Computed values

Within r2SCAN+D3(BJ)-ATM, InGa₃Al₂N₆ (P4̄m2, #115) (remark: without LO-TO splitting) is found to have a highest optical phonon frequency at Γ of 798 cm-1.
FeMoAs2 (Pmn21) was studied in PBE, where its magnetic moment equals 0.51 μ_B/atom.
In experiments on HGaO2 (Pnma), the band gap is 4.9 eV (nanostructure, UV-vis absorption). Within HSE06, alpha-HGaO₂ is found to have a computed energy band gap of 5.04 eV.
Within PBEsol, WAl₃ (I4/mmm, #139) is found to have an average volume per atom of 14.9 A^3/atom.
Tl₃ClBr₂ (P6̄m2, #187) ((0001) biaxial strain, ε∥ = +2.4%, ε⊥ = 0) was studied in rSCAN, where its hole effective mass (harmonic mean over directions) equals 0.483 m0.
Within PBE, CaHoCo2Si4 (Immm) is found to have an E_form of -0.56 eV atom⁻¹.
Co3NiC2 (Pm) (-1.2% biaxial strain in the (001) plane) was studied in PBEsol, where its longest Ni bond length in the first coordination shell equals 1.916 Å and its (001) out-of-plane strain equals 1.488 %.
Within PBEsol, KCrAs₂O₇ (C2, #5) ((001) plane strained biaxially by -3%) is found to have a magnetic moment of 0.27 μ_B/atom.
Within SevenNet-l3i5 (machine-learned potential), Au2In (P63/mmc) (remark: without LO-TO splitting) is found to have a highest optical phonon frequency at Γ of 135 cm-1.
Within PBEsol, Ba4Hf2ZrTiO12 (I4mm) (-0.5% uniaxial strain along [100]) is found to have a computed energy band gap of 2.57 eV.
Within PBE, Fe4Hf4Ge7 (I4/mmm) is found to have an E_form of -0.49 eV atom⁻¹.
Within r²SCAN, K₂TaNbO₆ (Fm3̄m, #225) is found to have a computed lowest direct band-gap energy E_dir of 2.161 eV.
Within GFN1-xTB (tight binding), a two-dimensional structure of tungsten disulfide (WS₂) (in-plane εxx = εyy = -1%) is found to have a computed lowest direct band-gap energy E_dir of 2.341 eV.
TaPtTe₄ (C2/m, #12) (P = 4 GPa) was studied in PBE+D3(BJ), where its density of states N(E) averaged over approximately EF ± 0.2 eV equals 0.587 states/eV per atom.
Within PBE0@PBE, Zn₂In₂O₅ (P6₃/mmc, #194) ((0001) plane strained biaxially by +2%) is found to have a computed lowest direct band-gap energy E_dir of 3.191 eV.
Within LDA, Ni₂GeSi (P2₁/m, #11) is found to have a density of states N(E) averaged over approximately EF ± 0.2 eV of 0.291 states/eV per atom.
Within r²SCAN, Li₂VNbO₆ (P4/m, #83) is found to have an E_form of -2.48 eV atom⁻¹.
A two-dimensional structure of In₄Se₃S (in-plane εxx = εyy = +1.6%) was studied in SCAN, where its computed energy band gap equals 1.60 eV.
Within PBEsol, Zn₆S₃Se₂Te (P3m1, #156) (remark: doubtful: it includes the strain energy of another functional's geometry) is found to have an E_form of -0.65 eV atom⁻¹.
Within rSCAN, Pb₂SnSe₃ (I4/mmm, #139) (P = 2 GPa) is found to have an average volume per atom of 27.6 A^3/atom.
In experiments on GaAs (F-43m), the volume is 22.59 Å³/atom (diffraction). ZB gallium arsenide was studied in LDA, where its average volume per atom equals 22.0 A^3/atom.
V₂TaMoSi₄ (Pmm2, #25) was studied in SevenNet-l3i5 (machine-learned potential) (remark: doubtful: it relaxed to a cell whose proportions differ from the given one's by over 8%), where its bulk modulus B0 equals 183 GPa.
Within LDA, LiTi₃O₄ (Cmmm, #65) (P = 20 GPa) is found to have a density of states N(E) averaged over approximately EF ± 0.2 eV of 0.385 states/eV per atom.
indium monosulfide (InS) (P6₃/mmc, #194) was studied in SCAN (remark: doubtful: it includes the strain energy of another functional's geometry), where its relative total energy (P6̄m2 phase taken as zero) equals -1.37 meV per atom.
Within PBEsol, Ag₃Cu₄Al₅ (Cmm2, #35) is found to have an average volume per atom of 14.8 A^3/atom.
Within PBEsol, Cs₂TaNbO₆ (Fm3̄m, #225) is found to have an effective mass of electrons of 0.39 m0.
Within MACE-MPA-0 (machine-learned potential), VMnFe4 (P-6m2) is found to have an E_form of 0.00 eV atom⁻¹.
CsCl-type MgPd (Pm-3m) was studied in PET-MAD-S 1.6 (machine-learned potential), where its isotropic shear modulus μ (Hill approximation) equals 30.72 GPa, its Young's modulus (Voigt–Reuss–Hill average) equals 82.91 GPa, its stiffness matrix element C11 equals 106.3 GPa, its stiffness matrix element C12 equals 84.66 GPa, its stiffness matrix element C44 equals 59.67 GPa and its Poisson's ratio (Hill) equals 0.350.
Sc₂Ti₂S₇ (C2/m, #12) was studied in LDA+U, where its computed energy band gap equals 0.75 eV.
Within PBE, Ti2CGa MAX phase (P63/mmc) is found to have a density of states N(E) averaged over approximately EF ± 0.2 eV of 0.342 states/eV per atom.
NiAl₇ (P6̄m2, #187) ((0001) plane strained biaxially by +0.75%) was studied in BLYP, where its density of states N(E) averaged over approximately EF ± 0.2 eV equals 0.416 states/eV per atom, its E_strain equals 0.435 meV per atom and its average in-plane normal stress (+ tensile, − compressive) equals 0.691 GPa.
Within r²SCAN, CuNiSe2 (P3m1) (+1% biaxial strain in the (0001) plane) is found to have an average volume per atom of 18.6 A^3/atom.